compound	space group	system	experiment	method	remark	result
Cs2Rh2NiS4	Cmme	-	-	PET-OMat-S (machine-learned potential)	-	E_f -0.71 eV atom⁻¹
Cd4Mg3S2Se5	R3m	-1.2% biaxial strain in the (11-20) plane	-	SevenNet-l3i5+D3(BJ) (machine-learned potential)	-	strain energy per atom 2.298 meV atom⁻¹; mean biaxial stress (tension positive) -1.492 GPa
Zr4N4BrClI2	Ama2	-	-	r2SCAN+D3(BJ)	-	mean atomic volume 22.8 Å³ per atom
Mo2Ru3Ni3	No. 187	-	-	DFT-HSE06	-	DOS within ~0.2 eV of E_F 0.453 states/eV per atom
ordered GaP0.6As0.4	No. 5	-	-	DFT-PBEsol	-	E_onset (α = 10 μm⁻¹) 2.229 eV; optical reflectance for 589 nm light 39.74 %; 589 nm refractive index 4.388; absorption index k at 589 nm 0.312; 193 nm refractive index 1.144; absorption index k at 193 nm 2.718
V3Nb7	No. 12	-	-	DFT-HSE06	-	E_f 0.06 eV atom⁻¹
Ba2TcSe4	I4/mmm	-1.2% biaxial strain in the (100) plane	-	vdW-DF-cx	-	DOS within ~0.2 eV of E_F 0.662 states/eV per atom
TiMnTe8	No. 89	-	-	PBEsol+DMFT	-	maximum dynamically screened moment of a d shell in the paramagnetic state 3.853 Bohr magnetons; highest instantaneous on-site magnetic moment of the d electrons 3.962 Bohr magnetons
RuNiCuAl	P4mm	-	-	DFT-PBEsol	-	DOS within ~0.2 eV of E_F 0.981 states/eV per atom; mean carrier speed at the Fermi energy 2.905 10⁵ m/s
Pb2SnS3	No. 59	-	-	DFT-PBEsol	-	calculated density 6.950 g/cc; mean NN distance 2.842 Å; unit-cell edge length a 4.127 Å; lattice parameter b 12.39 Å; unit-cell parameter c 5.881 Å; minimum distance from Pb to any other atom 2.905 Å
NaBe2Zn2P3	No. 160	R3m site ordering, fraction of unlike pairs = 67%	-	DFT-PBEsol	doubtful: the gap is so narrow that the bands may be inverted	orientationally averaged effective hole mass (harmonic average) 0.298 m₀
Zn4S2SeTe	Pm	-2.4% biaxial strain in the (001) plane	-	GW (G0W0@r2SCAN)	-	computed minimum direct band gap 1.826 eV
ordered Sr0.8Ca0.2Te	No. 166	-	-	DFT-PBEsol	-	orientationally averaged effective hole mass (harmonic average) 0.321 m₀
2H-TaS2	P63/mmc	+2.4% uniaxial strain along [1-100]	-	HSE06+D3(BJ)	-	DOS within ~0.2 eV of E_F 0.606 states/eV per atom; strain energy per atom 6.635 meV atom⁻¹; uniaxial normal stress (compression negative) 4.790 GPa
Zr2ZnN	Cmcm	-	-	DFT-HSE06	-	computed E_g 0.00 eV
LaAu2GeSb	No. 129	-	-	MACE-MPA-0 (machine-learned potential)	-	lowest optical-branch frequency at the BZ center (negative for an imaginary mode) -29.04 cm-1
C3H7NO2Se	No. 19	-	-	MACE-MPA-0+D3(BJ) (machine-learned potential)	-	E_f -0.55 eV atom⁻¹
Mo3Si5C8	No. 156	-	-	DFT-HSE06	doubtful: it includes the strain energy of another functional's geometry	E_f 0.19 eV atom⁻¹
LaLuAsBi	No. 160	-	-	MACE-MPA-0 (machine-learned potential)	-	lowest optical-branch frequency at the BZ center (negative for an imaginary mode) 91.33 cm-1
V2Ta2Mo3	No. 12	-	-	DFT-HSE06	-	DOS within ~0.2 eV of E_F 0.511 states/eV per atom
anti-La2O3-type trimagnesium dinitride	-	(11-20)-plane biaxial strain: +1.5%	unstrained Mg3N2 (Ia-3): band gap = 2.8 eV	r2SCANh	-	computed E_g 2.85 eV
KInF3	No. 148	-	-	DFT-PBEsol	-	orientationally averaged effective hole mass (harmonic average) 1.937 m₀; arithmetic mean of the Voigt and Reuss shear moduli 10.07 GPa; Young's modulus (Voigt–Reuss–Hill average) 27.51 GPa; second-order elastic constant C11 60.36 GPa; second-order elastic constant C12 37.05 GPa
HfZrV2C2N2	C2/m	-	-	DFT-r2SCAN	-	total magnetic moment per atom 0.34 μB/atom
CCl3F3Si	No. 12	-	-	r2SCAN+SOC	doubtful	electron band mass 2.16 m₀
LaAgIn5	No. 123	-	-	DFT-PBEsol	-	E_f -0.31 eV atom⁻¹
PbCd2SnS4	No. 47	-	-	SevenNet-l3i5 (machine-learned potential)	-	E_f -0.46 eV atom⁻¹
ordered Cd0.2Hg0.4Zn0.4Se	No. 160	fixed CdHg2Zn2S5 cell	-	Stillinger-Weber (force field)	-	second-order elastic constant C44 27.19 GPa; Poisson's ratio (Hill) 0.365; polycrystalline P-wave velocity 3.977 km/s; S-wave velocity of the polycrystalline material 1.832 km/s; Debye temperature derived from elastic moduli 216.7 K
ZnGe2O5	P-1	-	-	DFT-HSE06	-	computed minimum direct band gap 4.183 eV
spinel lithium orthomolybdate	-	-	Li2MoO4 (R-3): formation enthalpy = -363.36 kcal/mol (298 K)	DFT-PBEsol	-	E_f -2.19 eV atom⁻¹
BeMg2SSe2	No. 44	-	-	DFT-r2SCAN	-	E_f -1.29 eV atom⁻¹
ordered Ga0.5Al0.5Se	No. 140	(001)-plane biaxial strain: +1.5%	-	DFT-HSE06	-	computed E_g 0.64 eV
RuCo8	No. 139	-	-	SevenNet-l3i5 (machine-learned potential)	-	arithmetic mean of the Voigt and Reuss shear moduli 77.59 GPa; Young's modulus (Voigt–Reuss–Hill average) 199.7 GPa; second-order elastic constant C11 291.9 GPa; second-order elastic constant C12 36.71 GPa; second-order elastic constant C13 140.0 GPa; second-order elastic constant C33 188.7 GPa